Simulation summary

Task: estimate the r2SCAN+rVV10 result for Sr2BN2Br (R-3m, #166).
Answer: formation energy -1.64 eV/atom

Task: estimate the r²SCAN result for Bi2ThO4F2 (C2/m, #12).
Answer: formation energy -2.65 eV/atom

Task: estimate the HSEsol result for wurtzite-kesterite Ag2ZnSiS4.
Answer: formation energy -0.63 eV/atom

Q: What does r²SCAN give for Ra3CeNiO6 (R-3c, #167)?
A: The formation energy is -2.68 eV/atom.

Task: estimate the r²SCAN result for RaLu2O4 (Cmcm, #63).
Answer: formation energy -3.44 eV/atom

Task: estimate the PBE+U result for Ni2O(SO4) (I41/amd).
Answer: formation energy -1.43 eV/atom

Task: estimate the r²SCAN result for ScPtBe (P63/mmc, #194) (NM calculation).
Answer: formation energy -0.88 eV/atom

Q: What does r²SCAN give for Cs2HgPtCl6 (I4/mmm)?
A: The formation energy is -1.39 eV/atom.

Q: What does GGA-PBE give for VWNi2B2 (P21/m, #11)?
A: The formation energy is -0.46 eV/atom.

Task: estimate the r2SCAN+D4 result for C2H6SBr2 (P21/m, #11).
Answer: formation energy -0.20 eV/atom

Task: estimate the r²SCAN result for MnCoRhP (P4/nmm).
Answer: formation energy -0.38 eV/atom

Task: estimate the r²SCAN result for YAs2P3 (P21/m).
Answer: formation energy -0.52 eV/atom

Q: What does r²SCAN give for LuHfTaO6 (C2/c, #15)?
A: The formation energy is -3.58 eV/atom.

Q: What does r²SCAN give for Rh4SbTe7 (R3, #146)?
A: The formation energy is -0.46 eV/atom.

Q: What does r²SCAN give for NaNpO2(CO3) (Pmn21, #31)?
A: The formation energy is -2.46 eV/atom.
Experimentally, NaNpO2(CO3) (Pmn21) has a formation enthalpy of -1886 kJ/mol (298.15 K, solution calorimetry in 1.00 M HCl).

Q: What does r²SCAN give for Sc4N2S3 (Pnna)?
A: The formation energy is -2.08 eV/atom.

Task: estimate the r2SCAN+rVV10 result for Ra4CuO5 (Cmcm, #63).
Answer: formation energy -2.28 eV/atom

Q: What does HSE give for NaAlC (Pnma)?
A: The formation energy is 0.30 eV/atom.

Task: estimate the r2SCAN+rVV10 result for Li2GeC3Br4 (P-3m1, #164).
Answer: formation energy -0.82 eV/atom

Q: What does GGA-PBE give for CsCl-type MgRh (Pm-3m)?
A: The formation energy is -0.44 eV/atom.

Q: What does r²SCAN give for NaBaW2O6 (P4/mmm)?
A: The formation energy is -2.44 eV/atom.

Task: estimate the r²SCAN result for KRuIrSb2 (P4/nmm, #129).
Answer: formation energy -0.29 eV/atom

Task: estimate the r²SCAN result for RbHgF4 (Cmmm, #65).
Answer: formation energy -1.89 eV/atom

Task: estimate the r2SCAN+rVV10 result for Sr(OH)F·H2O (Pmc21, #26).
Answer: formation energy -2.08 eV/atom

Task: estimate the r²SCAN result for potassium biselenite (KHSeO3) (P-1, #2).
Answer: formation energy -1.29 eV/atom
Experiment gives KHSeO3 (phase not stated) a formation enthalpy of -773.49 kJ/mol (polycrystal, 298.15 K, solution calorimetry).

Task: estimate the r²SCAN result for LiMnCoGe (F-43m).
Answer: formation energy -0.19 eV/atom

Task: estimate the r²SCAN result for LuZr2SbO4 (P4/mmm, #123).
Answer: formation energy -3.08 eV/atom

Q: What does r²SCAN give for GdTl (P4/mmm, #123)?
A: The formation energy is -0.48 eV/atom.

Task: estimate the r²SCAN result for Ba2VO4 (I4/mmm).
Answer: formation energy -2.96 eV/atom

Task: estimate the r²SCAN result for Lu6Ni2Ga (Immm, #71).
Answer: formation energy -0.40 eV/atom

Q: What does r2SCAN+rVV10 give for Sr3Ir4Zn8 (I4/mmm, #139)?
A: The formation energy is -0.27 eV/atom.

Task: estimate the r²SCAN result for spinel CdAl2O4 (Fd-3m).
Answer: formation energy -2.69 eV/atom
Measurements on CdAl2O4 (Fd-3m) find a formation enthalpy of -1917 kJ/mol (298 K, Kubaschewski's thermochemical tables).